Calculated properties

We ran DFT-r2SCAN on ULi8P (Cmcm) and found that its volume is 21.4 Å³ per atom.

We ran DFT-r2SCAN on Ni2LuB2 (I4/mmm) (non-spin-polarized) and found that its volume is 10.7 Å³ per atom.

When PbGeF8 (P42/m) is calculated with DFT-r2SCAN, the volume is 16.6 Å³ per atom.

We ran DFT-r2SCAN on AlNbTi (P63/mmc) and found that its volume is 16.7 Å³ per atom.

We ran rev-vdW-DF2 on Mo3SeCl7 (P3m1) and found that its volume is 22.1 Å³ per atom.

We ran DFT-HSE06 on Hf7Ge2O18 (P321) and found that its volume is 11.6 Å³ per atom.

When MnZnO2 (Cm) is calculated with r²SCAN+U, the volume is 12.5 Å³ per atom.

When Fe4MnCrAs2 (P4/nmm) is calculated with DFT-r2SCAN, the volume is 13.8 Å³ per atom.

When HS2O3Cl3 (P-1) is calculated with r²SCAN+D4, the volume is 19.2 Å³ per atom.

When TlKRb2F6 (Fm-3m) is calculated with r²SCAN0, the volume is 19.7 Å³ per atom.

We ran rev-vdW-DF2 on Mg2(OH)3Cl (Pm) and found that its volume is 11.0 Å³ per atom.

When LiCaCl3 (Cmc21) is calculated with DFT-PBE, the volume is 26.0 Å³ per atom.

When Ir2EuLa3Si6 (P6/mmm) is calculated with DFT-r2SCAN, the volume is 21.6 Å³ per atom.

When AlPt2Sc (Cmcm) is calculated with DFT-PBE, the volume is 16.3 Å³ per atom.

We ran DFT-PBE on FeKH3 (P63/mmc) (non-spin-polarized) and found that its volume is 12.5 Å³ per atom.

We ran DFT-PBE on full-Heusler MnPd2Sb and found that its volume is 17.0 Å³ per atom. When MnPd2Sb (Fm-3m) is measured, the volume is 16.48 Å³/atom (diffraction).